According to PBEsol, cubic MnZrF6 [Fm-3m] (+1% biaxial strain in the (001) plane, other dimensions held) has a largest spin moment on one atom of 4.365 μB, an energy relative to the unstrained cell of 2.029 meV/atom and a mean in-plane stress, positive in tension of 1.813 GPa.
According to HISS, V3GaO6 [R3, no. 146] (lattice fixed to that of ScV3O6) has a largest spin moment on one atom of 1.711 μB.
At the SCAN+rVV10 level, lanthanum chromite [R-3c, no. 167] (remark: not the ground state) shows a largest spin moment on one atom of 2.757 μB. Measurements on LaCrO3 (perovskite, Pnma) find an ordered moment of 2.8 μB (for Cr).
At the HSE12s level, Cu2CoSiS4 [Pc, no. 7] (remark: not the ground state) shows a largest spin moment on one atom of 2.686 μB.
According to HSE06+D3(BJ), SmYO2Br2 [Imma, no. 74] (+1% equibiaxial strain in (001)) has a largest spin moment on one atom of 4.906 μB.
According to HSE06, wolframite-type NiMoO4 [P2/c] (+2% biaxial strain in the (010) plane, other dimensions held) (remark: not the ground state) has a largest spin moment on one atom of 1.763 μB, an energy relative to the unstrained cell of 9.907 meV/atom and a mean in-plane stress, positive in tension of 7.139 GPa. When unstrained NiMoO4 (C2/m) is measured, the ordered moment is 1.45 μB (for Ni, 1.5 K, neutron powder diffraction).
According to MGGAC, Fr2MnI4Cl2 [I4/mmm, no. 139] has a largest spin moment on one atom of 3.631 μB.
At the r²SCAN level, TaV2MoO6 [R3, no. 146] (external pressure of 7.5 GPa) (remark: doubtful) shows a largest spin moment on one atom of 2.025 μB.
According to HSE06, Sr2MnO2Cl2 [I4/mmm, no. 139] ([001] axis strained uniaxially by +0.8%) has a largest spin moment on one atom of 4.296 μB, an energy relative to the unstrained cell of 0.205 meV/atom and a uniaxial stress, positive in tension of 0.464 GPa.
At the r²SCAN level, GdCuOSe [P4/nmm] (+0.75% uniaxial strain along [100]) shows a largest spin moment on one atom of 6.912 μB, an energy relative to the unstrained cell of 0.439 meV/atom and a uniaxial stress, positive in tension of 1.124 GPa.
At the r²SCAN level, CdHgVO4 [Cm] shows a largest spin moment on one atom of 0.804 μB.
According to r²SCAN+rVV10, Mg4MnSe2Te3 [Imm2, no. 44] (remark: not the ground state) has a largest spin moment on one atom of 4.561 μB.